Q: What does DFT (r2SCAN) give for Rh$_2$Al$_9$ [P2$_1$/c]?
A: The volume is 16 Å^3/atom.
Measurements on it find a volume of 16.11 Å³/atom (diffraction).

Task: estimate the r²SCANh result for YGa$_{31}$O$_{48}$ [P1].
Answer: net spin moment 0.0 μB per atom